DFT results

Ca2Ni3O8 in C2/m; r2SCAN's bands fitted to HSE06's (with spin-orbit coupling); E_g used (HSE06+SOC): 2.47 eV
Ag2InGaO4 in P-3m1; AMSET without the carriers' screening of phonons (r2SCAN's bands fitted to HSE06's, with spin-orbit coupling); polar optical phonon (POP) fraction of intrinsic electron scattering at 600 K: 95 %; best-to-worst-axis S²σ ratio at 600 K from AMSET, at the electron concentration that maximizes the best-axis S²σ: 1.7; n-type PF_max at 600 K (AMSET, best axis): 5.0 μW/(cm K²); electron conductivity σ_n at 600 K (10¹⁹ electrons/cm³, AMSET): 50 S/cm; μ_n from AMSET at 600 K and 10¹⁹ electrons/cm³: 31 cm2/V·s
Ag2HgSiTe3Se(010) surface in Cm; r2SCAN+rVV10; E_surf: 0.4 J m⁻²
Bi2CdO2Se2 in P-4m2, temperature: 900, bands: hse06, carriers: electrons, doping: 19; strained cells' stresses (r2SCAN+rVV10); P-wave modulus (AMSET input): 113 GPa
calcium copper silicide Ca5CuSi3 in P6_3/mcm, (0001)-oriented surface; r²SCAN; E_surf: 0.4 J m⁻²
RbN3 in P4/mmm; r2SCANh; ΔE_f: -0.1 eV per atom [measured: RbN3 (I4/mcm): formation enthalpy -0.42 kJ/mol (298 K)]
Ba3Cr2S6 in R-3c; Boltzmann equation in r2SCAN (remark: without scattering by spins); maximum-to-minimum directional phonon thermal conductivity ratio at 300 K from the r²SCAN functional: 1.64; r2SCAN phonon thermal conductivity κ_ph in the direction of poorest heat conduction at 300 K: 1.77 W/(m K); Tr(κ_L)/3 at 300 K from DFT (r2SCAN) and the Boltzmann transport equation: 2.15 W/(m K)
SrAu8Bi3 intermetallic in R3m; r2SCAN+rVV10; magnetic moment: 0.0 Bohr magnetons per atom
Cs2LiIr(CN)6 in Fm-3m; r²SCAN; calculated min. direct gap: 6.09 eV
PbSe3 in P21/m; r2SCAN+rVV10; density: 6.25 g/cc; formation energy ΔE_cp relative to the most competing phases: 93 meV/atom; atomization energy per atom: 3.04 eV per atom
defect chalcopyrite CdGa2S4 in I-4; HSE; calculated VBM–CBM gap: 3.3 eV [measured: band gap 3.44 eV]
ThSiO4 in I4_1/amd; HSE; volume: 13 A^3/atom [measured: volume 13.39 Å³/atom (diffraction)]